DFT results

Q: What does r²SCAN give for gamma′-GaNi3 (remark: doubtful: it includes the strain energy of another functional's geometry)?
A: The formation energy is -0.29 eV/atom.

Task: estimate the r²SCAN result for hcp Ag (space group #194).
Answer: density of states within about 0.2 eV of the Fermi level 0.265 states/eV per atom and mean Fermi velocity 13.79 10⁵ m/s

Q: What does GGA-PBEsol give for AlMoTiC (space group #164) (biaxial ε∥ = +2%, (0001) plane) (remark: without LO-TO splitting)?
A: The highest zone-center phonon frequency is 636 cm-1.

Task: estimate the HSE result for NiPS3 (space group #12).
Answer: theoretical smallest direct gap 2.985 eV and largest spin moment on one atom 1.496 μB
Measurements on it find a band gap of 1.8 eV (monoclinic layered, single crystal, spectroscopic ellipsometry) and an ordered moment of 1.05 μB (monoclinic layered honeycomb, for Ni, quoted from earlier experiment).